First-principles data

HfSi2 (space group P6422), on the lattice of TaSi2 / SCAN / DOS within ~0.2 eV of E$_{F}$: 0.321 states/eV per atom
Sr2Cr3As2O2 (space group I-4m2) / PBEsol+SOC / DOS within ~0.2 eV of E$_{F}$: 0.452 states/eV per atom / maximum atom-resolved spin moment: 3.147 μ_B / maximum magnitude of the site-projected orbital moment: 0.040 μ_B [experiment: Sr2Cr3As2O2 (I4/mmm): ordered moment 2.68 μB (for Cr, neutron powder diffraction)]
Ti$_{3}$RhNi$_{2}$ (space group P4/mmm, tetragonal) / DFT-PBEsol / DOS within ~0.2 eV of E$_{F}$: 1.267 states/eV per atom
GaSnSbTe$_{4}$ (space group R3m, rhombohedral) / optPBE-vdW / DOS within ~0.2 eV of E$_{F}$: 0.409 states/eV per atom
CaPtGeH (space group P4/nmm, tetragonal) / DFT-PBEsol / DOS within ~0.2 eV of E$_{F}$: 0.431 states/eV per atom / stiffness matrix element C11: 106.0 GPa / stiffness matrix element C12: 16.76 GPa / stiffness matrix element C13: 40.62 GPa / stiffness matrix element C33: 87.34 GPa / stiffness matrix element C44: 51.76 GPa
Co$_{2}$NiAl (space group P4/mmm, tetragonal) / revTPSS / DOS within ~0.2 eV of E$_{F}$: 0.988 states/eV per atom / ⟨v$_{F}$⟩: 1.964 10⁵ m/s / near-E$_{F}$ spin polarization: -77.08 % / maximum atom-resolved spin moment: 1.425 μ_B
ZrTi$_{2}$Si$_{2}$ (space group P4/mbm, tetragonal) / DFT-PBEsol / DOS within ~0.2 eV of E$_{F}$: 0.751 states/eV per atom / G$_{Hill}$: 99.76 GPa / VRH-averaged elastic modulus E: 243.8 GPa / stiffness matrix element C11: 322.3 GPa / stiffness matrix element C12: 64.05 GPa / stiffness matrix element C13: 88.29 GPa
B2 ruthenium monoaluminide (space group Pm-3m, cubic), uniaxial [111] strain of -3% / DFT-r2SCAN / DOS within ~0.2 eV of E$_{F}$: 0.730 states/eV per atom / ⟨v$_{F}$⟩: 5.935 10⁵ m/s / polarization-averaged intraband plasma energy: 8.090 eV / intraband plasma frequency ω$_{p}$ (E ∥ ab): 8.046 eV / c-axis Drude plasma frequency: 8.177 eV / product of resistivity and electron mean free path, averaged over directions: 5.565 10⁻¹⁶ Ω m²
AuB (space group I4/mmm) / rev-vdW-DF2 / DOS within ~0.2 eV of E$_{F}$: 0.263 states/eV per atom / ⟨v$_{F}$⟩: 10.06 10⁵ m/s
Nb2MnRu (space group Fm-3m) / WC (remark: doubtful) / DOS within ~0.2 eV of E$_{F}$: 1.030 states/eV per atom
InGa3P2Sb2 (space group P3m1) / DFT-r2SCAN / DOS within ~0.2 eV of E$_{F}$: 0.030 states/eV per atom
SrScGa$_{2}$ (space group Amm2, orthorhombic) / MS2 / DOS within ~0.2 eV of E$_{F}$: 0.611 states/eV per atom / ⟨v$_{F}$⟩: 3.788 10⁵ m/s
TiMo$_{2}$S$_{4}$Se$_{2}$ (space group P-3m1, trigonal) / vdW-DF-cx / DOS within ~0.2 eV of E$_{F}$: 0.453 states/eV per atom
ScNi$_{4}$Cd (space group F-43m, cubic), fixed ScNi$_{4}$Zn cell / DFT-PBEsol / DOS within ~0.2 eV of E$_{F}$: 0.661 states/eV per atom / polarization-averaged intraband plasma energy: 3.880 eV / product of resistivity and electron mean free path, averaged over directions: 11.74 10⁻¹⁶ Ω m²
PtZn3 (space group Pmm2) / BEEF-vdW / DOS within ~0.2 eV of E$_{F}$: 0.332 states/eV per atom / ⟨v$_{F}$⟩: 8.534 10⁵ m/s
PdNiGa$_{2}$ (space group P4/mmm, tetragonal) / DFT-HSE06 / DOS within ~0.2 eV of E$_{F}$: 0.290 states/eV per atom / ⟨v$_{F}$⟩: 9.331 10⁵ m/s
Mg$_{3}$RhCd$_{2}$ (space group P4/mmm, tetragonal) / DFT (LDA) / DOS within ~0.2 eV of E$_{F}$: 0.298 states/eV per atom
CaScCu$_{2}$Si$_{2}$ (space group P-3m1, trigonal) / DFT-PBEsol / DOS within ~0.2 eV of E$_{F}$: 0.404 states/eV per atom / G$_{Hill}$: 56.53 GPa / VRH-averaged elastic modulus E: 138.6 GPa / stiffness matrix element C11: 209.2 GPa / stiffness matrix element C12: 43.50 GPa / stiffness matrix element C13: 48.55 GPa
LaZnAl (space group Imm2, orthorhombic), biaxial ε$_{∥}$ = +1%, (001) plane / TM / DOS within ~0.2 eV of E$_{F}$: 0.511 states/eV per atom
Ru$_{5}$Ga (space group Cmmm, orthorhombic) / optB88-vdW / DOS within ~0.2 eV of E$_{F}$: 1.223 states/eV per atom
CdPbSe$_{2}$ (space group P4/mmm, tetragonal) / DFT-HSE06 / DOS within ~0.2 eV of E$_{F}$: 0.111 states/eV per atom / G$_{Hill}$: 28.08 GPa / VRH-averaged elastic modulus E: 72.16 GPa / stiffness matrix element C11: 91.94 GPa / stiffness matrix element C12: 51.06 GPa / stiffness matrix element C13: 23.74 GPa
RhPt$_{2}$Ga$_{2}$ (space group P-3m1, trigonal) / r2SCAN+SOC / DOS within ~0.2 eV of E$_{F}$: 0.211 states/eV per atom
Sn3Ge4C (space group P3m1), at 6 GPa / DFT-r2SCAN / DOS within ~0.2 eV of E$_{F}$: 0.135 states/eV per atom
Y$_{2}$Mn$_{2}$CoCuGe$_{4}$ (space group C222, orthorhombic) / MVS / DOS within ~0.2 eV of E$_{F}$: 0.416 states/eV per atom / maximum atom-resolved spin moment: 3.687 μ_B
Sc$_{2}$SeI$_{4}$ (space group I4/mmm, tetragonal), fixed Tl$_{2}$SeI$_{4}$ cell / DFT-r2SCAN / DOS within ~0.2 eV of E$_{F}$: 2.932 states/eV per atom
CrRh$_{4}$ (space group I4/m, tetragonal), uniaxial [100] strain of +1% / rev-vdW-DF2 / DOS within ~0.2 eV of E$_{F}$: 1.139 states/eV per atom / near-E$_{F}$ spin polarization: 17.47 % / maximum atom-resolved spin moment: 1.928 μ_B
CaCuGeH (space group P4/nmm, tetragonal) / BEEF-vdW / DOS within ~0.2 eV of E$_{F}$: 0.360 states/eV per atom
Ti3Ir2Pd (space group P4/mmm) / DFT-PBEsol / DOS within ~0.2 eV of E$_{F}$: 1.097 states/eV per atom / G$_{Hill}$: 74.11 GPa / VRH-averaged elastic modulus E: 199.6 GPa / stiffness matrix element C11: 327.8 GPa / stiffness matrix element C12: 149.0 GPa / stiffness matrix element C13: 172.2 GPa
CuInSn (space group P4/nmm, tetragonal) / WC / DOS within ~0.2 eV of E$_{F}$: 0.394 states/eV per atom
CaCu4Cd (space group F-43m), on the lattice of CaCu4In / DFT-HSE06 / DOS within ~0.2 eV of E$_{F}$: 0.426 states/eV per atom
Ca3Si5 (space group P-62m) / DFT-r2SCAN / DOS within ~0.2 eV of E$_{F}$: 0.349 states/eV per atom
SrInF6 (space group Fm-3m), on the lattice of CaInF6 / MGGAC / DOS within ~0.2 eV of E$_{F}$: 1.916 states/eV per atom